DFT results

r2SCAN run on Sr2Cu2ZrSe5 (space group C2/m, No. 12) finished: magnetic moment = 0.00 μB per atom
r2SCAN run on NiZnGa (space group P42/mmc, No. 131) finished: magnetic moment = 0.00 μB per atom
HSE06 run on Mg2Si3O8 (space group C2/m, No. 12) finished: theoretical minimum direct band gap = 7.86 eV
r²SCAN+U run on Na2Mg5Si4O14 (space group P-1, No. 2) finished: shear modulus G = 57 GPa, Young's modulus E = 140 GPa
r²SCAN, for the best-conducting or the mean polarisation run on Sc3NiSi3 (space group C2/m, No. 12) (remark: above a zero of ε1 at 1.47 eV that is too damped to count) finished: first plasmon energy Ep (best-conducting or mean polarisation) = 16.55 eV
r²SCANh run on Ag2HgSiSe2S2 (space group P1, No. 1) finished: magnetic moment = 0.00 μB per atom
HSE06 run on δ-Y2S3 finished: theoretical energy gap = 2.38 eV [experimental value: band gap 2.58 eV (monoclinic)]
r2SCAN run on SrGaP (space group Pnma, No. 62), (011) face finished: surface formation energy = 0.78 J/m2
an optimally tuned hybrid (PBE-based) run on Hf7SiO16 (space group P1) finished: tuned short-range exact-exchange admixture = 29.6 %, mean-square spread of the Wannier orbital chosen for optimal tuning = 0.98 Å²
r2SCAN run on K2MnSe2 (space group Ibam, No. 72) finished: magnetic moment = 0.00 μB per atom
r2SCAN run on Ba3SrMg2Si4O14 (space group Cm, No. 8) finished: r2SCAN-BTE phonon thermal conductivity at 300 K, maximised over all directions = 3.07 W/(m K)
r²SCAN+rVV10 run on YRh (space group Cmcm, No. 63) finished: atomic volume = 20.8 Å^3/atom [experimental value: YRh (Pm-3m): volume 19.77 Å³/atom (diffraction)]
r²SCAN+DMFT at 600 K with no U on the anions run on Mn2Te3O8 (space group C2/c) finished: optical absorption edge of the insulator at α = 5 μm⁻¹ from dynamical mean-field theory = 2.7 eV, DMFT solar absorptance of an insulating film 200 nm thick = 17 %, α(633 nm) from DMFT = 0.0 per μm, DMFT-calculated reflectivity R at λ = 633 nm = 15 %, theoretical paramagnetic bandgap Eg in the dynamical mean-field theory optics calculation = 2.0 eV
r²SCAN+rVV10 run on S (space group R-3, No. 148) finished: indirect-exciton binding energy Eb with phonon screening included = 0.3396 eV, phonon-screened binding energy Eb of the lowest-energy exciton = 0.3396 eV, radius of the lowest-energy exciton including ionic screening = 4.0 angstrom, energy below which phonons contribute 90% of the ionic screening = 57 meV, relative reduction in binding energy of the lowest exciton (direct or indirect) due to ionic screening = 2 %
HSE06 run on calcite LuBO3 (space group R-3c, No. 167) finished: magnetic moment = 0.00 μB per atom
r2SCAN run on Ca2ZrO4 (space group C2/m, No. 12) finished: electronic part of the relative permittivity at the r²SCAN level = 3.44
HSE06 run on LiCaBi (space group Pnma, No. 62) finished: κL along the highest-κL direction (BTE, HSE06, 300 K) = 3.40 W/(m K)
r2SCAN run on Hf2Ag2Au (space group Cmcm, No. 63) finished: mass density = 13.67 g/cc, formation energy with respect to competing phases = 111 meV/atom, cohesive energy (E_coh) = 4.55 eV/atom, electronic density of states at the Fermi level N(EF) = 0.31 per eV per atom
r2SCAN run on SrMgZnSn2 (space group P4/nmm, No. 129) finished: formation enthalpy = -0.48 eV/atom
HSE06 run on thortveitite-type In2Ge2O7 (space group C2/m, No. 12) finished: theoretical minimum direct band gap = 3.91 eV [experimental value: band gap 4.43 eV]
PBEsol run on orthorhombic W2C finished: magnetic moment = 0.00 μB per atom
r²SCAN+U run on Zn3Mo2O8(TeO3) (space group C2/m, No. 12) finished: shear modulus G = 38 GPa, Young's modulus E = 102 GPa
r²SCAN+rVV10 run on HgTeSe2 (space group C2/m, No. 12) finished: mass density = 7.37 g/cc, formation energy with respect to competing phases = 10 meV/atom, cohesive energy (E_coh) = 2.29 eV/atom
r2SCAN run on Fe2As (space group P4/nmm, No. 129) finished: mass density = 7.39 g/cc, formation energy with respect to competing phases = 42 meV/atom, cohesive energy (E_coh) = 4.10 eV/atom, electronic density of states at the Fermi level N(EF) = 0.43 per eV per atom
r²SCAN with independent particles and HSE06's gap run on ZnGaPS (space group R3m, No. 160) finished: constringence = 13.2, spread in the absorption edge across light polarizations = 0.11 eV, electronic contribution to the relative permittivity at the independent-particle level = 6.89, theoretical maximum solar cell efficiency for a film 500 nm thick = 2.9 %, linear absorption coefficient at a wavelength of 589 nm = 0.00 per μm
r2SCAN run on ErMnNi4 (space group F-43m, No. 216) (remark: 4f moments left out) finished: magnetic moment = 0.92 μB per atom
r2SCAN run on Ti3N2 (space group R-3c) finished: minimum over directions of the phonon-limited resistivity ρ at 300 K (r2SCAN, with SOC correction if any) = 35.63 μΩ-cm
Boltzmann equation in r²SCAN run on Sc2Se2S (space group C2/m) finished: mean κ_lat at T = 300 K obtained by solving the phonon Boltzmann equation with r2SCAN force constants = 4.26 W/(m K), smallest principal value of the lattice thermal conductivity tensor at 300 K from the Boltzmann transport equation with r²SCAN = 3.89 W/(m K), anisotropy factor κ_lat(max)/κ_lat(min) at T = 300 K from the BTE with the r2SCAN meta-GGA = 1.16, mean fractional phonon linewidth at T = 300 K from r²SCAN Boltzmann transport calculations = 1.54 %, off-diagonal share of the lattice thermal conductivity at 300 K from r2SCAN Boltzmann transport = 4.99 %
isotropic Eliashberg theory in r²SCAN run on Y8P4S3 (space group C2/m, No. 12) finished: superconducting critical temperature Tc from the isotropic Eliashberg equations = 0.0 K
HSE06 run on BaSrNBr (space group R-3m) finished: theoretical energy gap = 2.44 eV
Boltzmann equation in r²SCAN+rVV10 run on Mg4ZnS5 (space group R3m, No. 160) finished: off-diagonal share of the lattice thermal conductivity at 300 K from r2SCAN Boltzmann transport = 1.38 %, anisotropy factor κ_lat(max)/κ_lat(min) at T = 300 K from the BTE with the r2SCAN meta-GGA = 1.91, smallest principal value of the lattice thermal conductivity tensor at 300 K from the Boltzmann transport equation with r²SCAN = 10.64 W/(m K), mean fractional phonon linewidth at T = 300 K from r²SCAN Boltzmann transport calculations = 0.92 %, mean κ_lat at T = 300 K obtained by solving the phonon Boltzmann equation with r2SCAN force constants = 17.08 W/(m K), r²SCAN+rVV10 κl,avg at T = 300 K and grain size d = 20 nm = 5.21 W/(m K)
Boltzmann equation in the hybrid HSE06 run on TiSnO4 (space group Cmm2, No. 35) finished: relative coherence contribution to the lattice thermal conductivity at 300 K (BTE, HSE06) = 3.79 %, κL,max/κL,min (HSE06, 300 K) = 1.91, κL along the lowest-κL direction (HSE06, 300 K) = 8.74 W/(m K), average frequency-normalised phonon broadening at 300 K at the HSE06 level = 3.4 %, average κL at 300 K (HSE06, BTE) = 12.96 W/(m K)